Computed values

As measured, bulk SiP2 (Pnma) has an optical gap of 2.06 eV (5.5 K, A-exciton photoluminescence). r²SCAN+rVV10 gives a two-dimensional (2D) nanosheet of orthorhombic silicon diphosphide in Pnma, #62 (1 monolayer) a calculated band gap of 1.73 eV.
DFT (PBEsol) gives the (11-20) rhombohedral Co2Ag2Cu surface in R3m, #160 (6.6 Å thick film) a magnetic moment of 0.69 μB/atom.
hybrid DFT (HSE06) gives a neutral Al vacancy (next to 1 As and 3 P) in monoclinic In2AlP2As in Cm, #8 (36-atom supercell) a calculated widest gap near the Fermi level of 0.442 eV, a calculated gap between filled and empty levels of 0.291 eV, a net spin moment of the cell of 0.999 μB and a largest spin moment on one atom of 0.208 μB.
mBEEF predicts that hexagonal HoFe3C2 in P6/mmm, #191 has a density of states within about 0.4 eV of the Fermi level of 0.644 states/eV per atom, a spin polarisation near the Fermi level of -40.02 % and a largest spin moment on one atom of 3.644 μB.
r²SCAN+SOC predicts that Rb3KThSe4 in P1 (remark: doubtful: it includes the strain energy of another functional's geometry) has a formation energy of -1.59 eV/atom.
PET-OMat-S (machine-learned potential) gives Co substituting for Pt (site 2 of 4) in TiPt4Ni3Si8 in Pm (1 in 8) a substitution energy of 0.48 eV.
DFT (r2SCAN) gives a neutral Y-on-Al antisite (next to 10 Al) in triclinic YRuAl11 in P-1, #2 (26-atom supercell) a density of states within about 0.4 eV of the Fermi level of 0.401 states/eV per atom.
DFT (r2SCAN) predicts that tetragonal MgY2 in P4/mmm, #123 has a lattice constant a of 3.730 Å and a lattice constant c of 12.83 Å.
DFT (r2SCAN) gives tetragonal Cs2SrMgBi2 in P-4m2, #115 a volume of 44.5 Å³/atom.
DFT (LDA) predicts that a neutral O vacancy in tetragonal Rb4IrO4 in I4/m, #87 (36-atom supercell) (remark: not the ground state) has a net spin moment of the cell of 8 μB and a largest spin moment on one atom of 1.422 μB.
DFT (r2SCAN) predicts that hexagonal YPtNi in P-62m, #189 has a volume of 17.4 Å³/atom.
DFT (r2SCAN) predicts that rhombohedral K5LiSbAs in R3m, #160 has a shear modulus (Hill average) of 5.29 GPa, a Young's modulus (Hill average) of 14.21 GPa, an energy of mixing from K5LiSb2 and K5LiAs2 in the R-3m structure of 3.708 meV/atom and a Poisson's ratio (Hill average) of 0.344.